First-principles data

O-site Cl (ClO) in BaP<sub>2</sub>O<sub>4</sub>H<sub>4</sub> in Ccce, no. 68 (1 in 16) was studied in r²SCAN+D4, where its net spin moment of the cell equals 1 μB and its largest spin moment on one atom equals 0.151 μB.
Within LDA, a (1 1 0)-oriented surface of RhAu<sub>2</sub>Zn<sub>3</sub> in P4/mmm, no. 123 (8.6 Å film) (remark: doubtful) is found to have a density of states within about 0.2 eV of the Fermi level of 0.358 states/eV per atom.
Within HSEsol+SOC, Sr3LiAu2Sn3 in R32 (remark: doubtful: it includes the strain energy of another functional's geometry) is found to have an energy of mixing from SrLiSn and SrAuSn in the P-6m2 structure of 9.346 meV/atom.
A neutral Co vacancy in CoCuSn2 in P-6m2 (32-atom cell, from the pure elements) was studied in HSE06 (remark: doubtful: it includes the strain energy of another functional's geometry), where its formation energy equals -0.22 eV.
LiSrP in P63/mmc was studied in r²SCAN, where its lattice constant a equals 4.374 Å and its lattice constant c equals 8.049 Å.
Within PBEsol, a (11-20)-oriented surface of RuAgCu<sub>2</sub> in P3m1, no. 156 (8.0 Å film) is found to have a density of states within about 0.2 eV of the Fermi level of 0.778 states/eV per atom and a spin polarisation near the Fermi level of 4.07 %.
Within SOGGA, a neutral Co-on-Sn antisite defect (CoSn) in SnCo<sub>3</sub>Ge<sub>2</sub> in P6/mmm, no. 191 (36-atom cell) is found to have a density of states within about 0.4 eV of the Fermi level of 0.699 states/eV per atom, a spin polarisation near the Fermi level of -8.88 %, a net spin moment of the cell of 4.181 μB and a largest spin moment on one atom of 2.179 μB.
ZrCrGe in P-62m, no. 189 was studied in PET-OMat-S (machine-learned potential), where its bulk modulus equals 141 GPa.
Within SevenNet-l3i5 (machine-learned potential), rutile VO2 in P42/mnm (remark: doubtful: it relaxed to a cell whose proportions differ from the given one's by over 8%) is found to have a volume of 10.3 Å³ per atom. Measurements on VO2 (P42/mnm) find a volume of 9.77 Å³/atom (diffraction).
Within LDA, a neutral Sn-on-In antisite defect (SnIn) in In<sub>3</sub>Sn in Pm-3m, no. 221 (32-atom cell) (remark: doubtful) is found to have a density of states within about 0.4 eV of the Fermi level of 0.506 states/eV per atom.
Within r²SCAN, Ti<sub>7</sub>VC<sub>4</sub> in R3m, no. 160 is found to have a density of states within about 0.4 eV of the Fermi level of 0.599 states/eV per atom.
Within LDA (VWN), La<sub>3</sub>Pt<sub>3</sub>InSn<sub>2</sub> in Amm2, no. 38 is found to have a density of states within about 0.4 eV of the Fermi level of 0.443 states/eV per atom.
Nb<sub>8</sub>Fe in Fmmm, no. 69 was studied in MEAM (force field), where its volume equals 17.2 Å³ per atom.
Within optB88-vdW, a neutral Nb vacancy in NbSiC2 in Pmn21 (32-atom cell) is found to have a density of states within about 0.4 eV of the Fermi level of 0.291 states/eV per atom.
Within PBEsol+D3(BJ), Zn-site Al (AlZn) (site 2 of 4) in HgZn<sub>2</sub>SSe<sub>2</sub> in Pm, no. 6 (1 in 8) (remark: doubtful: it includes the strain energy of another functional's geometry) is found to have a substitution energy of 0.43 eV.
Fe<sub>3</sub>Co<sub>3</sub>Ni in R3m, no. 160 was studied in MEAM (force field), where its shear modulus (Hill average) equals 68.94 GPa, its Young's modulus (Hill average) equals 184.5 GPa, its elastic constant C11 equals 302.4 GPa, its elastic constant C12 equals 141.4 GPa, its elastic constant C13 equals 124.5 GPa and its elastic constant C33 equals 327.8 GPa.
Within PBEsol, a (1 1 0)-oriented surface of Sr<sub>3</sub>In<sub>4</sub>Ge<sub>2</sub> in C2/m, no. 12 (4.3 Å film) is found to have a density of states within about 0.2 eV of the Fermi level of 0.626 states/eV per atom.
Within r²SCAN, Sb substituting for Bi in MgBi2O6 in P42/mnm (1 in 8) is found to have a lattice constant a of 4.821 Å, a lattice constant c of 9.700 Å, a mean distance from the doped site to its 6 nearest neighbours of 2.008 Å and a change in volume per atom of -1.522 %.
Within r²SCAN, the (101) surface of Ca3La4 in I4/mmm (3.7 Å film) is found to have a mean distance to the nearest neighbour of 3.489 Å and a shortest distance between two atoms of 3.380 Å.
Within r²SCAN0, a neutral Br-on-S antisite in RbTaSBr4 in C2 (28-atom cell) is found to have a calculated gap between filled and empty levels of 2.055 eV, a net spin moment of the cell of 1 μB and a largest spin moment on one atom of 0.529 μB.
Within PBEsol, MgBe<sub>3</sub>Te<sub>4</sub> in P-43m, no. 215 is found to have a hole mass (harmonic mean over directions) of 0.334 m_e, a highest zone-centre vibration of the computed cell of 486.1 cm⁻¹ and an energy of mixing from BeTe and MgTe in the F-43m structure of 66.81 meV/atom.
Ta-site Zr (Zr<sub>Ta</sub>) in trirutile Ta<sub>2</sub>VO<sub>6</sub> (1 in 8) was studied in PBE0 (remark: not the ground state), where its calculated widest gap near the Fermi level equals 1.030 eV, its calculated gap between filled and empty levels equals 0.000 eV, its net spin moment of the cell equals 11 μB and its largest spin moment on one atom equals 2.251 μB.
A (1 0 0)-oriented surface of CaHf<sub>2</sub>Ir<sub>2</sub> in I4/mmm, no. 139 (8.8 Å film) was studied in HSE06 (remark: doubtful: it includes the strain energy of another functional's geometry), where its surface energy equals 1.63 J/m².
Within PBEsol, Ag<sub>12</sub>SnSb<sub>3</sub> in Fmm2, no. 42 is found to have a density of states within about 0.4 eV of the Fermi level of 0.250 states/eV per atom and an energy of mixing from Ag3Sn and Ag3Sb in the Pmmn structure of -2.057 meV/atom.